Sn3GeSe4 (#6) was studied in rev-vdW-DF2, where its calculated smallest direct gap equals 0.794 eV. Ba2OI2 (#72) was studied in HSE06@PBE, where its calculated smallest direct gap equals 4.482 eV. B2NP (#8) ((001)-plane biaxial strain: +1.5%) was studied in GGA-PBEsol, where its calculated smallest direct gap equals 0.977 eV. forsterite (Mg2SiO4) (#62) was studied in PBE+D3, where its calculated smallest direct gap equals 4.873 eV. Experiment gives it a band gap of 8.8 eV (forsterite, 298 K, approximate value). Within PBE0, GeSi2N4 (#122) is found to have a calculated smallest direct gap of 5.449 eV. wurtzite CdTe (#186) was studied in revPBE, where its calculated smallest direct gap equals 0.915 eV. Experimentally, CdTe (P63mc) has a band gap of 1.47 eV (film, UV-Vis absorption). WSe3 (#130) was studied in HSE06@PBE, where its calculated smallest direct gap equals 0.873 eV. GeSc3SbSe7 (#156) was studied in HSEsol, where its calculated smallest direct gap equals 1.318 eV. rutile MnF2 (#136) was studied in GGA-PBE, where its calculated smallest direct gap equals 2.264 eV. Measurements on it find a band gap of 9.0 eV (rutile). Within GW (G₀W₀@PBE), Ti3GeO8 (#65) ((010)-plane biaxial strain: +2.4%) is found to have a calculated smallest direct gap of 2.574 eV. Within HSE06@PBE, AlInGa2As4 (P-4m2) (-2.25% uniaxial strain along [110], other dimensions held) is found to have a calculated smallest direct gap of 1.171 eV. Within GW (G₀W₀@PBE), CsSnClI2 (#47) (-1.5% axial strain in the [010] direction) is found to have a calculated smallest direct gap of 2.670 eV. Within GW (G₀W₀@PBE), rutile GeO2 (#136) ((001)-plane biaxial strain: +1%) is found to have a calculated smallest direct gap of 3.503 eV. As measured, unstrained GeO2 (rutile, P42/mnm) has a band gap of 4.68 eV. TiAsCl (P3m1) was studied in r2SCAN+rVV10, where its calculated smallest direct gap equals 1.171 eV. Within LDA+U, fluorite-type HgF2 (at the lattice parameters of CdF2) is found to have a calculated smallest direct gap of 0.668 eV. Within HSE03, La2PbHfO6 (#148) ((0001)-plane biaxial strain: +3%) is found to have a calculated smallest direct gap of 3.340 eV.